Computed values

Calculations on orthorhombic ordered W0.5Mo0.5 (No. 74) with DFT (PBEsol) yield a cell parameter a of 3.138 Å, a lattice parameter b of 4.443 Å, a cell parameter along the c axis of 8.892 Å, a D_calc of 14.99 g/cm3, a ⟨d_NN⟩ of 2.720 Å and a minimum interatomic distance of 2.720 Å.
When unstrained SiC (2H (wurtzite), P63mc) is measured, a = 3.08, c = 5.05 Å. With DFT (PBE), we obtain for 2H-SiC (No. 186) ((0001) biaxial strain, ε_∥ = +1.5%) a cell parameter a of 3.136 Å and a cell parameter along the c axis of 5.070 Å.
Calculations on orthorhombic AlInScN3 (No. 44) with DFT (PBEsol) yield a cell parameter a of 3.102 Å, a lattice parameter b of 4.478 Å, a cell parameter along the c axis of 9.312 Å, a D_calc of 5.875 g/cm3, a ⟨d_NN⟩ of 2.125 Å and an average bond length from In to its 6 closest atoms of 2.271 Å.
With DFT (LDA), we obtain for a substitutional oxygen impurity at the nitrogen site (O_N) in hexagonal MoTiN2 (No. 187) (substituted fraction x = 1/18) a cell parameter a of 2.826 Å, a cell parameter along the c axis of 5.494 Å, a mean dopant–neighbour distance over the 6 closest atoms of 2.150 Å and a relative change in volume per atom of 0.066 %.
With DFT (PBE), we obtain for a substitutional rhenium impurity at the tungsten site (Re_W) (next to 4 V and 4 W) in monoclinic W2VNb (No. 10) (6.25% Re doping) a cell parameter a of 5.239 Å, a lattice parameter b of 4.476 Å, a cell parameter along the c axis of 5.486 Å, a mean dopant–neighbour distance over the 8 closest atoms of 2.731 Å and a relative change in volume per atom of -0.329 %.
Calculations on P substituting for Si (site 9 of 9) in GeSi9 (R3m) (3.7% P) with DFT (PBEsol) yield a cell parameter a of 3.857 Å, a cell parameter along the c axis of 46.89 Å, a mean dopant–neighbour distance over the 4 closest atoms of 2.366 Å and a relative change in volume per atom of -0.710 %.
Calculations on Zn substituting for Ga (site 1 of 6) in Ga6P2As3Sb (P3m1) (1 in 18) with DFT (PBEsol) yield a cell parameter a of 3.969 Å, a cell parameter along the c axis of 19.88 Å, a mean dopant–neighbour distance over the 4 closest atoms of 2.422 Å and a relative change in volume per atom of -0.570 %.
Calculations on a substitutional mercury impurity at the gold site (Hg_Au) (next to 12 Cu) in tetragonal Cu5Au2Pd (No. 123) (25% Hg doping) with DFT (PBE) yield a cell parameter a of 3.931 Å, a cell parameter along the c axis of 7.318 Å, a mean dopant–neighbour distance over the 12 closest atoms of 2.731 Å and a relative change in volume per atom of 1.349 %.
Experimentally, Na6PbO5 (I4mm) has a = 7.707, c = 5.545 Å (diffraction). Calculations on Na6PbO5 (I4mm) with DFT (PBE) yield a cell parameter a of 7.812 Å, a cell parameter along the c axis of 5.626 Å, a D_calc of 4.112 g/cm3, a ⟨d_NN⟩ of 2.264 Å and a minimum interatomic distance of 2.132 Å.
With DFT (PBEsol), we obtain for a substitutional tantalum impurity at the molybdenum site (Ta_Mo) (site 2 of 2) in tetragonal IrMo3 (No. 131) (doped at 1 in 24, biaxially strained by -1.2% in the (001) plane) a cell parameter a of 4.881 Å, a cell parameter along the c axis of 4.999 Å, a mean dopant–neighbour distance over the 14 closest atoms of 2.868 Å and a relative change in volume per atom of 0.353 %.
Calculations on a substitutional zinc impurity at the germanium site (Zn_Ge) in orthorhombic ordered Sn0.5Ge0.5 (No. 69) (4.17% Zn doping, +3% biaxial strain in the (001) plane) with DFT (PBE) yield a cell parameter a of 5.647 Å, a lattice parameter b of 6.284 Å, a cell parameter along the c axis of 11.12 Å, a mean dopant–neighbour distance over the 5 closest atoms of 2.865 Å and a relative change in volume per atom of 0.087 %.
When CrMgO4 (Cmcm) is measured, a = 5.497, b = 8.368, c = 6.147 Å (diffraction, on the paper's own axes). Calculations on orthorhombic CrMgO4 (No. 63) with DFT (PBEsol) yield a cell parameter a of 5.474 Å, a lattice parameter b of 8.330 Å, a cell parameter along the c axis of 6.361 Å, a D_calc of 3.212 g/cm3, a ⟨d_NN⟩ of 1.713 Å and an average bond length from Cr to its 4 closest atoms of 1.648 Å.
Calculations on C substituting for N (next to 5 Hf and 1 Zr) in Hf3ZrN4 (I4/mmm) (25% C) with DFT (PBE) yield a cell parameter a of 4.576 Å, a cell parameter along the c axis of 9.176 Å, a mean dopant–neighbour distance over the 6 closest atoms of 2.277 Å and a relative change in volume per atom of 1.977 %.
Calculations on a substitutional niobium impurity at the titanium site (Nb_Ti) in rhombohedral TiMg2SiO6 (No. 146) (substituted fraction x = 1/4) with DFT (PBEsol) yield a cell parameter a of 4.957 Å, a cell parameter along the c axis of 13.55 Å, a mean dopant–neighbour distance over the 6 closest atoms of 2.013 Å and a relative change in volume per atom of 1.358 %.
With DFT (r2SCAN), we obtain for a substitutional germanium impurity at the aluminum site (Ge_Al) in rhombohedral AlScO3 (No. 155) (substituted fraction x = 1/8) a cell parameter a of 5.111 Å, a cell parameter along the c axis of 13.61 Å, a mean dopant–neighbour distance over the 6 closest atoms of 2.073 Å and a relative change in volume per atom of 1.644 %.
Calculations on a substitutional antimony impurity at the germanium site (Sb_Ge) (next to 4 Ge) in rhombohedral ordered Ge0.75Si0.25 (No. 160) (substituted fraction x = 1/21) with DFT (r2SCAN) yield a cell parameter a of 3.985 Å, a cell parameter along the c axis of 19.57 Å, a mean dopant–neighbour distance over the 4 closest atoms of 2.631 Å and a relative change in volume per atom of 1.786 %.
Experimentally, TiO2 (P42/mnm) has a = 4.594 Å (rutile) and a density of 4.25 g/cm³ (rutile, synthetic). Calculations on rutile (TiO2) with DFT (LDA) yield a cell parameter a of 4.548 Å, a cell parameter along the c axis of 2.917 Å, a D_calc of 4.396 g/cm3, a ⟨d_NN⟩ of 1.928 Å and a minimum interatomic distance of 1.928 Å.
With DFT (PBEsol), we obtain for monoclinic GaAuO3 (No. 9) a cell parameter a of 3.756 Å, a lattice parameter b of 12.49 Å, a cell parameter along the c axis of 5.220 Å, a D_calc of 8.839 g/cm3, a ⟨d_NN⟩ of 1.946 Å and a conventional unit cell angle β of 105.0 °.
With DFT (PBEsol), we obtain for Sc substituting for Ta (site 1 of 4) in TaSiC2 (P3m1) (1 in 12) a cell parameter a of 3.214 Å, a cell parameter along the c axis of 21.81 Å, a mean dopant–neighbour distance over the 4 closest atoms of 2.169 Å and a relative change in volume per atom of 0.485 %.
Calculations on a substitutional aluminum impurity at the nickel site (Al_Ni) (site 6 of 6) in monoclinic ordered PtNi3Ge0.5Si3.5 (No. 6) (8.33% Al doping) with DFT (PBE) yield a cell parameter a of 5.259 Å, a lattice parameter b of 3.517 Å, a cell parameter along the c axis of 11.71 Å, a mean dopant–neighbour distance over the 10 closest atoms of 2.618 Å and a relative change in volume per atom of 2.330 %.
With DFT (PBEsol), we obtain for rhombohedral Zr2Hf2C3 (No. 160) a cell parameter a of 3.288 Å and a cell parameter along the c axis of 31.97 Å.
Calculations on a substitutional germanium impurity at the aluminum site (Ge_Al) (next to 6 Al and 6 Ti) in hexagonal AlNbTiC (No. 187) (substituted fraction x = 1/8) with DFT (PBEsol) yield a cell parameter a of 3.052 Å, a cell parameter along the c axis of 13.71 Å, a mean dopant–neighbour distance over the 12 closest atoms of 2.934 Å and a relative change in volume per atom of -0.559 %.
With DFT (PBEsol), we obtain for orthorhombic NiPdSi2 (No. 31) a cell parameter a of 3.388 Å, a lattice parameter b of 5.369 Å, a cell parameter along the c axis of 5.828 Å, a D_calc of 6.932 g/cm3, a ⟨d_NN⟩ of 2.333 Å and a minimum interatomic distance of 2.332 Å.
With DFT (r2SCAN), we obtain for Cu substituting for Ir in CsCl-type IrGa (Pm-3m) (1 in 16) a cell parameter a of 3.026 Å, a mean dopant–neighbour distance over the 8 closest atoms of 2.575 Å and a relative change in volume per atom of -0.419 %.
Calculations on a substitutional magnesium impurity at the aluminum site (Mg_Al) in orthorhombic ordered In0.5Al0.5P0.5Sb0.5 (No. 25) (substituted fraction x = 1/8) with DFT (PBEsol) yield a cell parameter a of 4.159 Å, a lattice parameter b of 4.278 Å, a cell parameter along the c axis of 6.111 Å, a mean dopant–neighbour distance over the 4 closest atoms of 2.638 Å and a relative change in volume per atom of 0.757 %.
Calculations on trigonal TaSi4C5 (No. 156) with DFT (PBE) yield a cell parameter a of 3.151 Å and a cell parameter along the c axis of 13.14 Å.
With DFT (PBEsol), we obtain for a substitutional boron impurity at the germanium site (B_Ge) in cubic Si4GeC3 (No. 215) (substituted fraction x = 1/4) a cell parameter a of 4.606 Å, a mean dopant–neighbour distance over the 4 closest atoms of 1.920 Å and a relative change in volume per atom of -3.778 %.
Calculations on W substituting for Nb in Ta3NbAs3P (C2) (1 in 4) with DFT (PBE) yield a cell parameter a of 4.855 Å, a lattice parameter b of 11.63 Å, a cell parameter along the c axis of 4.852 Å, a mean dopant–neighbour distance over the 6 closest atoms of 2.589 Å and a relative change in volume per atom of -0.527 %.
With DFT (PBEsol), we obtain for W2Co2CSe (Pmn21) a cell parameter a of 3.818 Å, a lattice parameter b of 5.551 Å, a cell parameter along the c axis of 6.696 Å, a D_calc of 13.49 g/cm3, a ⟨d_NN⟩ of 2.070 Å and a minimum interatomic distance of 1.933 Å.
As measured, Sn (Fd-3m) has a = 6.46 Å (gray tin, diamond, 298 K). With DFT (PBEsol), we obtain for alpha-Sn (No. 227) a cell parameter a of 6.537 Å.
With DFT (r2SCAN), we obtain for a substitutional phosphorus impurity at the carbon site (P_C) (site 3 of 3) in trigonal Sn5SiC6 (No. 157) (substituted fraction x = 1/18) a cell parameter a of 6.101 Å, a cell parameter along the c axis of 5.755 Å, a mean dopant–neighbour distance over the 4 closest atoms of 2.443 Å and a relative change in volume per atom of 3.381 %.
Calculations on a substitutional aluminum impurity at the germanium site (Al_Ge) in tetragonal GeSc2Te4 (No. 119) (substituted fraction x = 1/5) with DFT (PBE) yield a cell parameter a of 5.909 Å, a cell parameter along the c axis of 11.72 Å, a mean dopant–neighbour distance over the 6 closest atoms of 2.896 Å and a relative change in volume per atom of -0.463 %.